How well do first-principles methods describe CaBiVO5 (Pbca)?

Volume: calculated: r2SCAN 14.84 Å³/atom; r2SCAN+U 14.85 Å³/atom | measured: 14.78 Å³/atom (diffraction)